Simulation summary

## Ag2MgGeO4 in Pc
HSE06 results
theoretical least direct gap: 2.30 eV

## Al2SiTe in I-42d, interstitial N atom
r2SCAN, against HSE06's band edges results
defect's donor level, below the conduction-band bottom: 0.82 eV
defect's acceptor level, above the valence-band top: 1.06 eV
defect's deepest level, from the nearer band edge: 0.77 eV

## Fe4Si in I4/m, (110) surface
r²SCAN results
surface energy: 2.28 J/m2

## Li2RuO3 in C2/m
r²SCAN results
remark: the magnetic order is undecided
net magnetic moment: 0.00 μB/atom

## Tl2TeS4 in P21/c
r2SCAN+rVV10 results
formation energy: -0.15 eV/atom

## barium ruthenium germanide (BaRu2Ge2) in Fddd
r²SCAN results
net magnetic moment: 0.00 μB/atom

## HfZr5C4 in C2/m, (11-2) surface
r²SCAN results
surface energy: 1.73 J/m2

## hafnium molybdenum nitride (HfMoN2) in P63/mmc
HSE06 results
net magnetic moment: 0.25 μB/atom

## Ga2Al2SiO8 in C2/m, ion: H, by: interstitial, directions: 3
r2SCAN (on a learned potential's structures, which DFT didn't relax again where its forces were small, with any size correction from that potential's own relaxations) results
migration barrier for interstitial H in all three directions: 1.97 eV

## Li2CuP in P63/mmc
optB86b-vdW results
density: 3.36 g/cm³
energy above competing phases: -50 meV/atom
states at Fermi level: 0.09 per eV per atom

## In2TeSe in R3m, neutral Se vacancy, Se-rich
r²SCAN results
formation energy: 2.99 eV

## SiSe2 (silicon diselenide) in P42/nmc
HSE06+D3 results
theoretical least direct gap: 2.12 eV
theoretical band gap with spin-orbit coupling: 1.80 eV
density: 4.42 g/cm³
energy above competing phases: 43 meV/atom
experimental value: SiSe2 (phase not stated): band gap = 2.4 eV, density = 3.665 g/cm³

## cubic perovskite strontium stannate
r2SCAN+rVV10 results
volume: 13.3 Å³/atom
experimental value: SrSnO3 (Pnma): volume = 13.13 Å³/atom (diffraction)

## ullmannite-type IrSbSe
HSE06 results
theoretical band gap: 1.91 eV

## C11b Zr2Pd(107) surface
r²SCAN results
surface energy: 1.78 J/m2

## fcc lithium metal, nonmagnetic calculation
r²SCAN results
volume: 21.0 Å³/atom
experimental value: Li (Fm-3m): volume = 21.35 Å³/atom (diffraction)

## Cd3Te2S in P3m1
r2SCAN+rVV10 results
volume: 31.2 Å³/atom

## BaSr2In6O12 in P-6
HSE06 results
net magnetic moment: 0.00 μB/atom

## Nb2MnFe3 intermetallic in P63/mmc, (11-21) face
r²SCAN results
surface energy: 2.69 J/m2

## Lu15BiO16Se8(40-3) surface in Cm
r²SCAN results
surface energy: 0.74 J/m2

## strontium calcium phosphide (SrCaP2) in P-62m
HSE06 results
theoretical band gap: 1.13 eV

## magnesium gallium germanide (Mg6GaGe2) in Immm, (015) face
r²SCAN results
surface energy: 0.76 J/m2

## Ta5Ga2Sn in Fmmm
r²SCAN results
net magnetic moment: 0.00 μB/atom

## La3MgBi5 intermetallic in P63/mcm, (10-10) face
r2SCAN+rVV10 results
work function: 3.90 eV